Formula & Space group & System & Method & Remark & Result & expt. \\
\hline
Sc$_3$SeS & No. 10 & - & PBEsol & - & Debye characteristic temperature from elastic data 403.5 K & - \\
SrCd$_2$PtPb & No. 107 & cell parameters taken from SrMg$_2$PtPb & r²SCAN & without LO-TO splitting & highest Γ-point phonon frequency 152 cm-1 & - \\
MnCo$_2$Sn$_3$ & No. 65 & - & r²SCAN & - & theoretical VBM–CBM gap 0.00 eV & - \\
HfSc$_3$Ta$_4$Ga$_4$ & No. 107 & uniaxial strain ∥ [100]: -1.5% & SevenNet-0 (machine-learned potential) & - & V/N 19.3 Å³ per atom & - \\
GdOF & R-3m & - & r²SCAN & - & V/N 13.8 Å³ per atom & - \\
RuCoNiAl$_3$ & No. 99 & biaxially strained by +2% in the (001) plane, cell otherwise fixed & PET-OMat-S (machine-learned potential) & - & elastic strain energy 11.28 meV per atom; average in-plane normal stress (+ tensile, − compressive) 6.937 GPa & - \\
Be2Pb2P3Sb & C2 & on the lattice of Be2Sn2P3Sb & LAK & - & DOS within ~0.2 eV of E$_F$ 0.037 states/eV per atom & - \\
ZrTeHBr & R3m & - & MACE-MPA-0+D3(BJ) (machine-learned potential) & - & V/N 20.7 Å³ per atom & - \\
FeAuNi & I4mm & - & HSE06 & - & V/N 14.2 Å³ per atom & - \\
NaScPb$_2$O$_6$ & No. 146 & under biaxial strain of +0.5% in the (10$\bar{1}$0) plane & r²SCAN & - & unit cell dimension c 14.82 Å; density 7.190 g/cm3; mean nearest-neighbour (NN) spacing 2.133 Å; shortest Pb–X distance (X in the first shell) 2.125 Å; maximum first-shell bond length around lead 2.287 Å; strain along the (10$\bar{1}$0) plane normal -0.428 % & - \\
PbHg$_4$SeTe$_4$ & No. 160 & cell parameters taken from CdHg$_4$SeTe$_4$ & rSCAN & doubtful: the gap is so narrow that the bands may be crossed or inverted & theoretical smallest valence-to-conduction band gap at the same k-point 0.209 eV & - \\
CuI & No. 12 & - & GW (G0W0@HSE06) & - & theoretical smallest valence-to-conduction band gap at the same k-point 3.394 eV & CuI (zincblende, F-43m): band gap = 3.1 eV \\
SbGa$_3$P$_3$As & No. 160 & - & r²SCAN & - & formation energy from the elements -0.21 eV atom⁻¹ & - \\
Ga$_3$AlAs$_4$ & No. 115 & - & r²SCAN+D4 & - & V/N 22.5 Å³ per atom & - \\
Ga$_3$BP$_4$ & No. 115 & biaxially strained by +2.25% in the (001) plane, cell otherwise fixed & HSE06 & - & theoretical smallest valence-to-conduction band gap at the same k-point 1.443 eV; elastic strain energy 12.55 meV per atom; average in-plane normal stress (+ tensile, − compressive) 4.743 GPa & - \\
Tl$_2$PbI$_3$Cl & No. 8 & - & AM05 & doubtful & hole effective mass m$_h$* harmonically averaged over directions 1.297 m_e & - \\
Ti$_5$AlMo$_3$Ni$_3$ & No. 35 & - & r²SCAN & doubtful: the cell and its end members may not have kept one structure & excess enthalpy over a mechanical mixture of P4/mmm Ti$_2$MoNi and P4/mmm Al$_2$MoNi 0.701 meV per atom & - \\
NaCl-type ZnS & - & - & HSE06 & without LO-TO splitting & highest Γ-point phonon frequency 74 cm-1 & ZnS (F-43m): highest zone-centre phonon = 277.5 cm⁻¹ (16 K, Raman scattering) \\
Hf$_4$ZrS$_9$Te & No. 156 & uniaxial strain ∥ [11$\bar{2}$0]: -1.5% & optB88-vdW & - & DOS within ~0.4 eV of E$_F$ 0.173 states/eV per atom; elastic strain energy 2.107 meV per atom; applied uniaxial stress (σ > 0 for tension) -1.990 GPa & - \\
SrNiF6 & R-3m & - & PBEsol & doubtful: two programs disagree under PBEsol & total (electronic + ionic) dielectric constant 12.1 & - \\
InGa$_4$P$_5$ & No. 82 & - & r²SCAN+rVV10 & - & formation energy from the elements -0.47 eV atom⁻¹ & - \\
Sc4YAlN6 & Amm2 & - & HSE06 & - & theoretical VBM–CBM gap 1.19 eV & - \\
Ba$_4$AsBiO & No. 107 & - & SevenNet-l3i5 (machine-learned potential) & - & V/N 37.4 Å³ per atom & - \\
Rb$_2$Cs$_2$ThO$_4$ & No. 12 & - & r²SCAN+D4 & - & lowest zone-center optical phonon frequency (negative if imaginary) 50.75 cm-1; direction-averaged optical dielectric constant 3.449; static refractive index n(0) averaged over directions 1.857 & - \\